Computed values

- Sr₂PI (R3̄m): PBEsol density 4.136 g/cm³, mean distance to the nearest neighbour 3.117 Å, lattice constant a 4.470 Å, lattice constant c 23.18 Å, mean distance from the P site to its 6 nearest neighbours 2.993 Å
- fluorite-type tin(IV) oxide (Fm3̄m): PBEsol shear modulus (Hill average) 63.06 GPa, Young's modulus (Hill average) 171.9 GPa, energy relative to the rutile structure 219.9 meV/atom, Poisson's ratio (Hill average) 0.363, density of states within about 0.2 eV of the Fermi level 0.010 states/eV per atom; vs experimental value: SnO2 (P42/mnm): shear modulus 101.8 GPa (single crystal, average of measured elastic constants), Young's modulus 262 GPa (single crystal, Voigt-Reuss-Hill average of ultrasonic elastic constants), Poisson's ratio 0.29 (298 K)
- ordered Hf₀.₅Ti₀.₅N (P6̄m2), same cell size and shape as HfZrN₂: PBEsol mean distance to the nearest neighbour 2.254 Å, mean distance from the Ti site to its 6 nearest neighbours 2.242 Å
- cuprite (red copper oxide), 8 GPa: PBEsol mean electron mass 0.97 m_e; vs experimental value: Cu2O (Pn-3m) at ambient pressure: electron mass 0.99 m_e
- NaCl-type caesium fluoride: PBE computed smallest direct gap 5.589 eV
- L10 PdAu (P4/mmm): r²SCAN resistivity from phonons at 300 K (in the basal plane) 2.624 μΩ cm, resistivity from phonons at 300 K (along c) 2.860 μΩ cm, electron-phonon coupling constant λ 0.127, electrons' mean free path at 300 K 42.49 nm; vs experimental value: PdAu (alloy, Fm-3m): resistivity 23.53 μΩ cm (293 K, recommended value from a critical evaluation of measurements)
- Al₂GaN₃ (I4/mmm): rev-vdW-DF2 hole mass (harmonic mean over directions) 0.729 m_e
- GaInP2 (P3m1): PET-OMAD-S (machine-learned potential) volume 23 Å³/atom
- ordered Cs₀.₅Na₀.₅Cl (P4/mmm): PBEsol density 2.749 g/cm³, mean distance to the nearest neighbour 3.244 Å, mean distance from Na to its 6 nearest neighbours 3.247 Å, mean distance from Cs to its 6 nearest neighbours 3.247 Å
- AlB₃N₄ (P4̄3m): PBE energy of formation -1.0 eV/atom
- zinc-blende BeSe (F-43m), at 4 GPa: PET-OMAD-S (machine-learned potential) shear modulus (Hill average) 54.33 GPa, Young's modulus (Hill average) 136.1 GPa, elastic constant C11 141.3 GPa, elastic constant C12 66.72 GPa, elastic constant C44 69.94 GPa, Poisson's ratio (Hill average) 0.252
- diplatinum silicide (I4/mmm), biaxial ε_∥ = -1.5%, (001) plane: r²SCAN lowest optical phonon at the zone centre (negative if imaginary) 128.2 cm⁻¹
- SnN₃ (R3̄m): PET-OMAD-S (machine-learned potential) shear modulus (Hill average) 39.22 GPa, Young's modulus (Hill average) 103.9 GPa, elastic constant C11 161.3 GPa, elastic constant C12 97.86 GPa, elastic constant C13 44.92 GPa, elastic constant C33 191.7 GPa
- alpha-B (R-3m), at 2.5 GPa: PBEsol (remark: without LO-TO splitting) top optical phonon 1199 cm-1
- rock-salt zirconium(IV) carbide (Fm3̄m), biaxial ε_∥ = +2.25%, (001) plane: rev-vdW-DF2 volume 13 Å³/atom; vs experimental value: unstrained ZrC (Fm-3m): volume 12.98 Å³/atom (298 K, diffraction)
- HfSiC₂ (R3m), uniaxial strain ε = -1% along [0001]: PBEsol energy relative to the unstrained cell 1.386 meV/atom, uniaxial stress, positive in tension -3.221 GPa